Stillinger-Weber (force field) run on Cd2Zn3S3Te2 (space group R3m), -1% biaxial strain in the (11-20) plane finished: volume per atom = 24.7 Å^3/atom
GGA-PBE run on Ge2 S5 Si1 Sn1 (space group Cm, no. 8) finished: volume per atom = 22.4 Å^3/atom
PET-OMat-S (machine-learned potential) run on Cu3Au-type La₃In finished: volume per atom = 32.6 Å^3/atom; vs measured: volume = 32.88 Å³/atom (diffraction)
PET-OMAD-S (machine-learned potential) run on ordered Ta₀.₅Nb₀.₅N (space group P2/m, no. 10), pressure: 6 GPa finished: volume per atom = 10.3 Å^3/atom
PET-MAD-S 1.6 (machine-learned potential) run on La1 Si4 Zr3 (space group Pm, no. 6), under biaxial strain of -1.5% in the (001) plane finished: volume per atom = 19.1 Å^3/atom
EAM (force field) run on Fe3 Ni5 Pt4 (space group Pmmm, no. 47) finished: volume per atom = 12.0 Å^3/atom
PBE+U run on Al1 Ba2 F9 Ni1 (space group P2₁, no. 4) finished: volume per atom = 14.5 Å^3/atom
DFT-LDA run on 4H-zinc sulfide finished: volume per atom = 18.7 Å^3/atom; vs measured: volume = 19.81 Å³/atom (4-layer polytype, diffraction)